Zn2EuSb2 (P-3m1): calculated and measured properties

### Lattice constant c
| source | value | notes |
|---|---|---|
| DFT (PBEsol) | 7.228 Å | calculated |
| measured | 7.615 Å | X-ray diffraction |
| measured | 7.609 Å | powder, Guinier X-ray diffraction |
| measured | 7.612 Å | trigonal, single crystal, single-crystal X-ray diffraction |

### Lattice constant a
| source | value | notes |
|---|---|---|
| DFT (PBEsol) | 4.486 Å | calculated |
| measured | 4.485 Å | trigonal CaAl2Si2 type, 173 K, single crystal x-ray diffraction |

### Band gap
| source | value | notes |
|---|---|---|
| r²SCAN+rVV10 | 0.00 eV | calculated |
| r2SCAN meta-GGA | 0.00 eV | calculated |
| HSE06 hybrid DFT | 0.00 eV | calculated |
| rMS-RPBEl | 0.00 eV | calculated |
| DFT (PBEsol) | 0.00 eV | calculated |
| PBEsol+SOC | 0.00 eV | calculated |
| measured | 0.45 eV | 295 K |